[DFT (r2SCAN)] tetragonal SrBi2Ta2O9, biaxial ε_∥ = -1%, (001) plane: strain normal to the (001) plane = 1.060 %
[PET-MAD-S 1.6 (machine-learned potential)] hcp Zn (P63/mmc): volume = 15 Å³/atom; vs observed: volume = 15.21 Å³/atom (diffraction)
[DFT-PBEsol] barium yttrium copper oxide (Ba2YCu3O8) (P4/mmm, no. 123), biaxial ε_∥ = +1%, (001) plane: volume = 12 Å³/atom
[CHGNet 0.3.0+D3(BJ) (machine-learned potential)] SnSSe (P3m1, no. 156), biaxial ε_∥ = -2.4%, (0001) plane: energy relative to the unstrained cell = 5.712 meV/atom, mean in-plane stress, positive in tension = -1.606 GPa
[DFT-PBEsol] sphalerite-type CdTe, lattice fixed to that of HgTe (remark: doubtful): mean electronic relative permittivity = 9.656, long-wavelength refractive index (mean over directions) = 3.107; vs observed: unstrained CdTe (F-43m): refractive index = 2.67 (at 2000 nm); unstrained CdTe (zincblende, F-43m): electronic permittivity = 7.18
[MACE-MPA-0 (machine-learned potential)] WMoN2 (R3), +1.2% biaxial strain in the (11-20) plane: energy relative to the unstrained cell = 7.346 meV/atom, mean in-plane stress, positive in tension = 9.690 GPa
[MACE-MPA-0 (machine-learned potential)] Zr3HfO8 (Pmm2): formation energy = -3.5 eV/atom
[PET-OMat-S (machine-learned potential)] Li2Ga (Cmcm), +1% biaxial strain in the (010) plane: energy relative to the unstrained cell = 0.518 meV/atom, mean in-plane stress, positive in tension = 0.534 GPa
[PW91] Ni5Ge3 (C2/c): density of states within about 0.4 eV of the Fermi level = 0.571 states/eV per atom
[DFT-PBEsol] lithium hafnium oxide (Li8HfO6) (R-3, no. 148), lattice fixed to that of Li8CeO6: mean distance to the nearest neighbour = 1.992 Å, mean distance from the Hf site to its 6 nearest neighbours = 2.126 Å
[DFT (r2SCAN)] Ga2Al2SiO8 (Cm, no. 8), biaxially strained by +1.5% in the (001) plane, cell otherwise fixed: hole mass (harmonic mean over directions) = 3.612 m_e, energy relative to the unstrained cell = 6.111 meV/atom, mean in-plane stress, positive in tension = 6.771 GPa
[SCAN] ordered Hf0.25Zr0.5Ti0.25O2 (P-42m, no. 111) (remark: doubtful): mean electron effective mass = 2.09 m_e